optB86b-vdW gives Si replacing C in Ag3C6K2N6Na (space group P-31m, no. 162) (substitution level 1/12) (remark: doubtful: it includes the strain energy of another functional's geometry) a substitution energy E_sub of 1.45 eV.
HSE06 gives Pd replacing Si in C2SiTi3 MAX phase (substitution level 1/8) a substitution energy E_sub of 0.56 eV.
MS2 predicts that the (010) surface of RbBeCl3 (space group Cmc21) (6.9 Å film) has a computed VBM–CBM gap of 5.86 eV.
r2SCAN predicts that Se4Ti5 (space group I4/m, no. 87) has a unit-cell parameter a of 9.682 angstrom and a c lattice constant of 3.495 angstrom.
LDA predicts that CdS3SeTeZn4 (space group C2, no. 5) has a m_h* (harmonic average over directions) of 0.491 m0.
rMS-RPBEl gives a neutral Pd antisite on the Hg site in Cl8Hg2PdRb2 (space group C2/m, no. 12) (26-site supercell) a computed largest spacing between adjacent energy levels near the Fermi level of 1.839 eV and a computed electronic gap between occupied and empty levels of 1.839 eV.
HSE06 gives Mg replacing Li in LiO (space group C2/m, no. 12) (dopant: Mg, 4.17%) a computed largest spacing between adjacent energy levels near the Fermi level of 3.182 eV, a computed electronic gap between occupied and empty levels of 3.182 eV, a total spin moment per cell of 1 Bohr magnetons and a max. atomic spin moment m_s of 0.496 Bohr magnetons. When undoped LiO (P63/mmc) is measured, the optical gap is 3.0 eV (powder, 295 K, UV/Vis diffuse reflectance).
PBEsol0 gives a neutral Sc vacancy (site 2 of 2) in ScAl2N3 (space group P3m1) (48-atom cell) a computed electronic gap between occupied and empty levels of 1.315 eV and a max. atomic spin moment m_s of 0.629 Bohr magnetons.
vdW-DF2 predicts that a (001) slab of Ge6NbTi2 (space group C222, no. 21) (13.5 Å thin film) has an electronic density of states near the Fermi level (within about 0.2 eV) of 0.707 states/eV per atom.
r2SCAN gives Co4Hf3Nb2V3 (space group I4/mmm, no. 139) (remark: doubtful: it relaxed to a cell whose proportions differ from the given one's by over 8%) an electronic density of states near the Fermi level (within about 0.4 eV) of 0.720 states/eV per atom, an electron spin polarization in an energy window around E_F of 24.23 %, a max. atomic spin moment m_s of 1.522 Bohr magnetons and a ΔE_mix vs. P4/mmm V3NbCo2 and P4/mmm Hf3NbCo2 of -7.010 meV atom⁻¹.
MS-PBEl predicts that a (100) slab of In3NP2 (space group Imm2, no. 44) (7.9 Å thin film) has an ionisation energy of 5.25 eV.
r2SCAN predicts that a neutral native La interstitial in LaNa2Se4Y (space group P2/m, no. 10) (32-site supercell) has a maximum change in position of a host atom of 3.785 angstrom.
r2SCAN predicts that a (111) slab of V (space group Im-3m, no. 229) (3.4 Å thin film) has an average distance from each atom to its closest neighbor of 2.259 angstrom, a film thickness t from the outermost nuclear positions of 2.081 angstrom and a minimum nearest-neighbour distance of 2.081 angstrom.
SOGGA gives a (100) slab of Al2GaMn (space group I4/mmm, no. 139) (7.5 Å thin film) (remark: doubtful: it includes the strain energy of another functional's geometry) a γ_surf of 1.79 J m⁻².
PBEsol gives Ba2Bi2Sn (space group Cmc21, no. 36) a modulus of rigidity (Hill average) of 13.12 GPa, a modulus of elasticity (Hill average) of 33.86 GPa, a VRH Poisson's ratio of 0.290, a longitudinal sound velocity v_l (polycrystalline) of 2.522 km s⁻¹, a S-wave velocity of the polycrystalline material of 1.371 km s⁻¹ and a Debye temperature Θ_D from the average sound velocity of 134.8 K.
rVV10 gives Al2HfTi2 (space group P4/mbm, no. 127) an electronic density of states near the Fermi level (within about 0.2 eV) of 1.029 states/eV per atom.